Simulation summary

1. Sc3ZrN3 in I-43m: r²SCAN elongation of the equilibrium crystal shape 1, flatness of the crystal's equilibrium form 1, surface energy weighted by Wulff facet area fractions 1.42 J/m^2, formation energy of a 5-nanometer particle -1.654 eV atom⁻¹
2. ZrGaAl in No. 65: r²SCAN total magnetic moment per atom 0.00 Bohr magnetons per atom
3. trihafnium tetranitride (Hf3N4) in No. 55: r²SCAN calculated Eg^dir 0.86 eV; vs experimental value: Hf3N4 (cubic (c-Hf3N4), I-43d): band gap 1.8 eV
4. Cs2AgPaTe4 in No. 70: r²SCAN volume 47.1 Å³ per atom
5. Y3CTe in No. 221: r²SCAN+rVV10 compression modulus 79 GPa
6. Ni3Pt13Cu2 in No. 162: r²SCAN volume 14.4 Å³ per atom
7. YZrRe3Os (11-20) in No. 187: r²SCAN surface energy γ 2.59 J/m^2
8. SrMg2P2 in P-3m1: r²SCANh volume 23.2 Å³ per atom
9. Ta3Ag2 (001) in No. 12: r²SCAN surface energy γ 0.85 J/m^2
10. Y3O in No. 182: r²SCAN largest local moment 0.14 μ_B, magnetisation μ0M 0.00 T, unsigned degree of spin polarisation at EF 0.00 %
11. rutile-type zirconium(IV) oxide: r²SCAN compression modulus 213 GPa; vs experimental value: ZrO2 (ZrO2 type, 7-coordinated, P21/c): bulk modulus 210 GPa
12. Li2HgSnTe4 in No. 121: r²SCAN+rVV10 modulus of rigidity 11 GPa, modulus of elasticity in tension 29 GPa
13. nickel(II) stannate (NiSnO3) in No. 148, (0001) slab, slab: large: the study of adsorption in HSE06+D4 (starting from r²SCAN's structures) HSE06-D4 adsorption energy of OH 1.39 eV
14. TlCuZn14S16 in No. 121: r²SCANh volume 19.9 Å³ per atom
15. BiTe in R-3m: r²SCAN E_form -0.18 eV atom⁻¹; vs experimental value: BiTe (P-3m1): formation enthalpy -34 kJ/mol, or -0.1762 eV/atom (298 K, EMF of concentration cells)
16. B4O3N2 in Cm, (001) surface: r²SCAN surface energy γ 0.06 J/m^2
17. RhPt in No. 166: r²SCAN calculated density 17.05 g/cm^3, E_compound − E_competing phases 26 meV/atom, crystal binding energy relative to isolated atoms 5.56 eV atom⁻¹, DOS(EF) 1.64 per eV per atom
18. Sr7Sn23Sb2O32 in P1: HSE06 calculated band gap including spin-orbit coupling 1.41 eV
19. chalcopyrite copper aluminium disulphide in No. 122: an optimally tuned hybrid (PBE-based) tuned short-range Fock exchange fraction α 25.9 %, quadratic spread of the Wannier function used to tune the functional 3.10 Å²
20. Na7TlCl8 in No. 123: r²SCAN+rVV10 volume 23.4 Å³ per atom
21. KGaH3 in No. 14: r²SCAN volume 16.9 Å³ per atom
22. PdAl3 in No. 194: PBEsol calculated density 4.87 g/cm^3, E_compound − E_competing phases 168 meV/atom, DOS(EF) 0.66 per eV per atom; vs experimental value: PdAl3 (phase not stated): density 4.583 g/cm³ (X-ray)
23. InAl2N3 in No. 136: r²SCAN E_form -1.07 eV atom⁻¹
24. FeOsAl4 in I41/amd, neutral Fe vacancy, Fe-rich: r²SCAN formation energy E_f 1.63 eV
25. Zn3Se2S in No. 156: r²SCAN+rVV10 volume 21.4 Å³ per atom
26. CsAl2SbTe2 (110) in No. 115: r²SCAN+rVV10 surface energy γ 0.48 J/m^2
27. Zr6C5As2 (0001) in No. 164: r²SCAN surface energy γ 0.38 J/m^2
28. Na3CaPt6B2 in No. 191: r²SCAN calculated density 10.32 g/cm^3, E_compound − E_competing phases 60 meV/atom, crystal binding energy relative to isolated atoms 4.86 eV atom⁻¹, DOS(EF) 0.27 per eV per atom
29. Si17O6N14 in P21, (102) surface: r²SCAN surface energy γ 2.09 J/m^2
30. BiGaSe3 in Ama2: an optimally tuned hybrid (PBE-based, with a spin-orbit correction) calculated Eg^dir − Eg (optimally tuned hybrid) 0.02 eV
31. HfVS3 (001) in No. 12, slab: large: learned potential, on a structure that it relaxed and DFT didn't H adsorption energy from a machine-learned potential (geometry optimized with that potential, not DFT) 0.14 eV, N adsorption energy from a machine-learned potential (geometry optimized with that potential, not DFT) 0.04 eV, MLIP-predicted adsorption energy difference (H minus N) at the MLIP-optimized geometry without DFT reoptimization 0.10 eV
32. Mn3Ga7 (11-1) in No. 12: r²SCAN work function 4.10 eV